Computed values

Formula, Symmetry, experiment, Method, Volume [Å³/atom]
NaCa₂AgSb₂, "Pmn2₁, orthorhombic", -, DFT-HSE06, 26.8
NaAuTe, Cmme, NaAuTe (P63/mmc): volume 25.54 Å³/atom (diffraction), r2SCAN+rVV10, 29.8
PdSb, "Pm3̄m, cubic", PdSb (P63/mmc): volume 20.10 Å³/atom (diffraction), DFT-r2SCAN, 19.5
Pt₂ZnAl₂Si, "P4̄m2, tetragonal", -, DFT-PBE, 17.1